Simulation summary

- monoclinic Bi4ZnO9 (space group P2/c): HSE computed least direct gap 2.36 eV, computed band gap with spin-orbit coupling 2.35 eV
- orthorhombic lanthanum lutetium oxide: HSE computed least direct gap 6.37 eV, computed band gap with spin-orbit coupling 6.33 eV; vs measured: optical gap 5.6 eV (at an unstated temperature, on a single crystal)
- rock-salt cadmium selenide: HSE computed least direct gap 1.80 eV, density 6.92 g/cm³, energy above competing phases 154 meV/atom; vs measured: CdSe (P63mc): band gap 1.74 eV (300 K), density 5.66 g/cm³
- chalcopyrite zinc tin arsenide: r²SCAN computed least direct gap 0.33 eV; vs measured: band gap 0.7 eV (polycrystal, thermal gap from Arrhenius slope of high-temperature conductivity)